Simulation summary

MACE-MPA-0 (machine-learned potential) run on MoN [P63/mmc], +1% uniaxial strain along [0001] (remark: without LO-TO splitting) finished: top zone-centre optical mode = 611 cm^-1
DFT (r2SCAN) run on NaHHfF6 [P1] (remark: doubtful: it includes the strain energy of another functional's geometry) finished: ΔH_f = -3.26 eV per atom
DFT (r2SCAN) run on Zr2Si [I4/mcm], +0.8% biaxial strain in the (001) plane finished: lowest optical-branch frequency at the BZ center (negative for an imaginary mode) = 148.8 cm^-1
SevenNet-l3i5 (machine-learned potential) run on KLaO2 [P63/mmc] finished: average volume per atom = 19.0 A^3/atom [expt.: KLaO2 (R-3m): volume 18.49 Å³/atom (diffraction)]